Computed values

r²SCAN run on K2AgC2O6 (#12) finished: magnetic moment = 0.0 μB per atom
r²SCAN run on maucherite (Ni11As8) finished: absorption of a small sphere in water (400 to 700 nm) = 17 μm²/μm³, absorption of a small sphere in water (700 to 1350 nm) = 4.5 μm²/μm³
r²SCAN run on LiAu3Sn4 (P63mc) finished: volume = 23 Å³ per atom; vs experiment: volume = 22.36 Å³/atom (diffraction)
r²SCAN+rVV10 run on WTlCsS4 (#11) finished: distance to the next valence band = 0.00 eV